DFT results

| formula | symmetry | case | theory | remark | result | expt. |
|---|---|---|---|---|---|---|
| InBN2 | R3m | pressurized to 2 GPa | PET-OMat-S (machine-learned potential) | - | lowest optical phonon at the zone centre (negative if imaginary) 172.2 cm⁻¹ | - |
| ordered Zr0.75Ti0.25Se2 | P-43m | - | PBEsol | - | lowest optical phonon at the zone centre (negative if imaginary) -41.18 cm⁻¹ | - |
| SnSiO4 | I-4 | -0.5% biaxial strain in the (110) plane | PBEsol | - | lowest optical phonon at the zone centre (negative if imaginary) 120.5 cm⁻¹; mean electronic relative permittivity 2.642; long-wavelength refractive index (mean over directions) 1.625 | - |
| RuLaSi | P4/nmm | -4.5% (001) biaxial strain, out-of-plane dimension fixed | SevenNet-0 (machine-learned potential) | - | lowest optical phonon at the zone centre (negative if imaginary) 60.09 cm⁻¹ | - |
| Al2NaP | P6_222 | - | PET-OMat-S (machine-learned potential) | doubtful: it relaxed to a cell whose proportions differ from the given one's by over 8% | lowest optical phonon at the zone centre (negative if imaginary) -101.8 cm⁻¹ | - |
| TaLuO4 | Cmmm | using the ScTaO4 cell parameters | PBEsol | - | lowest optical phonon at the zone centre (negative if imaginary) -61.25 cm⁻¹; mean electronic relative permittivity 4.897 | unstrained TaLuO4 (M'-type fergusonite, P2/a, P2/c): electronic permittivity = 4.18 (ceramic, 300 K, infrared reflectivity fit) |
| cubic perovskite TiPbO3 | - | - | PBE | - | lowest optical phonon at the zone centre (negative if imaginary) -176.1 cm⁻¹ | - |
| AgLi3 | Fm-3m | (001)-plane biaxial strain: +2.4% | BLYP | - | lowest optical phonon at the zone centre (negative if imaginary) 157.1 cm⁻¹ | - |
| ordered Cd0.75Hg0.25Se0.5Te0.5 | Pmm2 | - | LDA | - | lowest optical phonon at the zone centre (negative if imaginary) 23.27 cm⁻¹ | - |
| wurtzite BP | P63mc | +3% uniaxial strain along [11-20], other dimensions held | GFN1-xTB (tight binding) | - | lowest optical phonon at the zone centre (negative if imaginary) 190.4 cm⁻¹ | - |
| AlAgCoTi | P4mm | - | EAM (force field) | doubtful: it relaxed to a cell whose proportions differ from the given one's by over 8% | lowest optical phonon at the zone centre (negative if imaginary) 90.00 cm⁻¹ | - |
| ordered W0.5Mo0.5S1.25Se0.75 | P3m1 | (0001)-plane biaxial strain: +1.2% | r2SCAN+D3(BJ) | - | lowest optical phonon at the zone centre (negative if imaginary) 17.71 cm⁻¹ | - |
| Na2Se | P6_3/mmc | pressurized to 0.5 GPa | PBE | - | lowest optical phonon at the zone centre (negative if imaginary) -42.25 cm⁻¹ | - |
| ordered In0.5Ga0.5Se | R3m | (0001)-plane biaxial strain: +2% | PET-OMat-S+D3(BJ) (machine-learned potential) | - | lowest optical phonon at the zone centre (negative if imaginary) 44.57 cm⁻¹ | - |
| GeTiO3 | Amm2 | - | MACE-MPA-0 (machine-learned potential) | - | lowest optical phonon at the zone centre (negative if imaginary) -204.4 cm⁻¹ | - |
| cubic BaZrO3 | Pm-3m | +0.8% uniaxial strain along [111] | LDA | - | lowest optical phonon at the zone centre (negative if imaginary) 97.65 cm⁻¹; mean electronic relative permittivity 4.928 | unstrained BaZrO3 (Pm-3m): electronic permittivity = 4 |